DFT results

Experimentally, unstrained LiCoO2 (R-3m) has a volume of 8.06 Å³/atom (diffraction).
Q: What does DFT (PBEsol) give for O2-LiCoO2 (P63mc) (-0.75% biaxial strain in the (0001) plane)?
A: The V/N is 7.9 Å^3/atom.

Q: What does DFT (PBE) give for orthorhombic TiCoSi (Pnma, No. 62)?
A: The V/N is 13.0 Å^3/atom.

Experimentally, unstrained MgTe (P63mc) has a volume of 33.00 Å³/atom (diffraction).
Task: estimate the RPBE result for wurtzite magnesium telluride (P6_3mc, No. 186) (+3% equibiaxial strain in (10-10)).
Answer: V/N 36.7 Å^3/atom

Task: estimate the DFT (PBEsol) result for NbWO5 (I4mm).
Answer: V/N 18.3 Å^3/atom